1. C₁₀H₅FN₂ (P1̄): r2SCAN+rVV10 ΔHf 0.04 eV/atom
2. aravaipaite (Pb₃AlF₉·H₂O) (P1̄): r²SCAN ΔHf -2.62 eV/atom
3. Ga₂Pd₂MgBa (P3̄m1): r²SCAN ΔHf -0.69 eV/atom
4. Bi₃Ga₃Zr₁₀ (P6̄2m): r²SCAN ΔHf -0.53 eV/atom
5. Ga₂CuIr₂CoHf₂ (P4̄m2): r²SCAN ΔHf -0.64 eV/atom
6. MoScO₄Cl (C2/m): r²SCAN ΔHf -2.63 eV/atom
7. Cu₃Ni₆Co₂ (R3̄m): r²SCAN ΔHf 0.02 eV/atom
8. Au₃AgZr₄ (P4mm): r²SCAN ΔHf -0.49 eV/atom
9. GaZn₅Cu₄ (C2/m): r²SCAN ΔHf -0.06 eV/atom
10. Pt₃Ag₃Te₈ (R3̄m): r2SCAN+rVV10 ΔHf -0.19 eV/atom
11. Ca2Pd4AgGa3 (P-4m2): r²SCAN ΔHf -0.67 eV/atom
12. Ge₂SiO₆ (Ibam): r²SCAN ΔHf -2.14 eV/atom
13. Ga₂NbTa₃C₂ (P3m1): r²SCAN ΔHf -0.59 eV/atom
14. C₄H₇NO₄ (P2₁): r2SCAN+rVV10 ΔHf -0.69 eV/atom [experiment: formation enthalpy = -970 kJ/mol]
15. AgLi₂Ge (R3̄m): r²SCAN ΔHf -0.32 eV/atom
16. Tl2USnS4 (P2/m): r2SCAN+rVV10 ΔHf -0.97 eV/atom